Calculated properties

BePO2F3 (I212121) | DD-r2SCANH | offset of the lowest direct gap above the band gap computed with DD-r²SCANH: 0.05 eV
Ag₄BaS₃ (P4/mmm, #123) | r2SCAN+rVV10 | volume per atom: 21.3 Å^3/atom
PSI₂Br (Pnma, #62) | r2SCAN+D4 | E_latt: 78.0 kJ/mol | crystal lattice energy with the vdW correction omitted: 40.6 kJ/mol
Mg₃NiN (Pm3̄m, #221) | DFT (r2SCAN) | volume per atom: 14.3 Å^3/atom
Mn₂TaMoO₆ (R3, #146) | r2SCAN+U | site magnetic moment (max.): 4.18 μB | μ_0M_s: 0.70 T | lowest energy among non-FM spin configurations, referenced to FM: -66 meV per magnetic atom
FeAl₂O₄ (I4₁/amd, #141) | DFT (r2SCAN) | volume per atom: 9.6 Å^3/atom [experiment: FeAl2O4 (Fd-3m): volume 9.69 Å³/atom (diffraction)]
MgI2O8 (P2) | hybrid DFT (HSE06) | computed E_gap: 3.07 eV
Ba2CuO3 (Immm) | DFT (r2SCAN) | site magnetic moment (max.): 0.64 μB | μ_0M_s: 0.00 T | lowest energy among non-FM spin configurations, referenced to FM: -96 meV per magnetic atom
AgCu2NiS4 (I-42m) | DFT (r2SCAN) | density ρ: 4.82 g/cm^3 | energy relative to the most stable decomposition products: 81 meV/atom | energy of cohesion: 3.63 eV/atom | total DOS at the Fermi energy: 0.56 per eV per atom
FeNi₃ (I4/mmm, #139) | DFT (r2SCAN) | volume per atom: 10.8 Å^3/atom [experiment: FeNi3 (Pm-3m): volume 11.14 Å³/atom (diffraction)]
IrPSe (Pmn21) | DFT (r2SCAN) | volume per atom: 17.1 Å^3/atom
Gd₂RhPd₃Sn₂ (P4̄m2, #115) | DFT (PBE) | modulus of rigidity (G): 14.8 GPa | Young's modulus (Y): 42 GPa